PET-OMat-S (machine-learned potential) predicts that PbSr2O4 (space group Pbam, No. 55) (under uniaxial strain of +0.75% in the [100] direction) has a strain-induced change in total energy of 0.399 meV/atom and a uniaxial stress (+ tensile, − compressive) of 1.022 GPa. DFT (PBEsol) gives a nanosheet of H2CdO2 (+2% in-plane biaxial strain) a VBM depth below vacuum of 4.42 eV. MACE-MPA-0 (machine-learned potential) predicts that YSi2TaO8 (space group I-4m2, No. 119) has a B0 of 194 GPa. r2SCAN meta-GGA gives Sc2Ge2Te5 (space group P3m1, No. 156) (P3m1-ordered, unlike-pair fraction 36%) a calculated electronic band gap of 0.00 eV. GFN1-xTB (tight binding) predicts that ordered Si0.5Ge0.25Sn0.25 (space group Pmm2, No. 25) (biaxial ε∥ = +3%, (001) plane) has a lowest ω_opt(Γ) (< 0 if imaginary) of 64.57 cm^-1. DFT (PBE) predicts that Ni2GeSi (space group P21/m) (at 6 GPa) has a density of states at the Fermi energy of 0.252 states/eV per atom. DFT (PBEsol) predicts that Hg2BaSi2Te7 (space group Pc, No. 7) has a formation energy of -0.30 eV/atom. DFT (PBE) gives SiNbAlC (space group P-3m1, No. 164) an electronic density of states near the Fermi level (within about 0.2 eV) of 0.424 states/eV per atom. WC gives InYN2 (space group R-3m, No. 166) a formation energy of -0.86 eV/atom. optB88-vdW predicts that TaHfVSe6 (space group P3m1, No. 156) (biaxial ε∥ = +3%, (0001) plane) has an electronic density of states near the Fermi level (within about 0.2 eV) of 0.492 states/eV per atom, a spin polarisation near the Fermi level of 43.02 % and a maximum atom-resolved spin moment of 1.355 μB. PBE+D4 predicts that CdI2-type MgI2 (space group P-3m1) has a volume of 33.7 Å³/atom. Measurements on it find a volume of 34.18 Å³/atom (150 K, diffraction). DFT (PBE) predicts that ZnTlY3P4 (space group P-43m, No. 215) (biaxial ε∥ = +0.8%, (001) plane) has a lowest ω_opt(Γ) (< 0 if imaginary) of 49.85 cm^-1 and a mean electronic dielectric constant ε∞ of 8.369. DFT (PBEsol) predicts that monoclinic BiBaO3 (space group C2/m, No. 12) (biaxial ε∥ = +2.4%, (010) plane) has a volume of 16.8 Å³/atom. Experiment gives unstrained BiBaO3 (C2/m) a volume of 16.35 Å³/atom (diffraction). DFT (PBEsol) predicts that a nanosheet of RhO2 has a lowest ω_opt(Γ) (< 0 if imaginary) of 461.1 cm^-1. HSE06@PBE predicts that H2Mg2SiO5 (space group Imm2, No. 44) (biaxial ε∥ = -1%, (001) plane) has a calculated smallest valence-to-conduction band gap at the same k-point of 6.500 eV. DFT (PBE) predicts that ordered Ga0.5Al0.5As0.5Sb0.5 (space group P3m1, No. 156) (under uniaxial strain of +1% in the [1-100] direction) has a mean transverse strain ε_trans of -0.258 %. MACE-MPA-0 (machine-learned potential) gives ordered Sn0.25Ge0.25Si0.5O2 (space group Pmmm, No. 47) a volume of 9.6 Å³/atom. GFN1-xTB (tight binding) gives ordered Ge0.5Si2.5N4 (space group Pm, No. 6) (biaxial ε∥ = -1.2%, (001) plane) a volume of 11.4 Å³/atom. rev-vdW-DF2 gives SnZrHfS6 (space group P3m1, No. 156) (+2% (0001) biaxial strain, out-of-plane dimension fixed) a calculated smallest valence-to-conduction band gap at the same k-point of 1.378 eV. DFT-LDA predicts that PtPd2CoSi4 (space group Pm) has an electronic density of states near the Fermi level (within about 0.2 eV) of 0.244 states/eV per atom. HSE06 hybrid DFT predicts that Al2BiLaO6 (space group R32, No. 155) has a calculated smallest valence-to-conduction band gap at the same k-point of 3.974 eV. DFT (PBE) predicts that PbSnO3 (space group Pm-3m) (on the lattice of PbTiO3) has a B0 of 272 GPa. GFN1-xTB (tight binding) predicts that Ni2Co3Si10 (space group C2/m, No. 12) (under uniaxial strain of -3% in the [100] direction) has a strain-induced change in total energy of 5.405 meV/atom and a uniaxial stress (+ tensile, − compressive) of -4.048 GPa. MACE-MPA-0 (machine-learned potential) predicts that Pd4GeSi (space group Pmmn) has a formation energy of -0.47 eV/atom.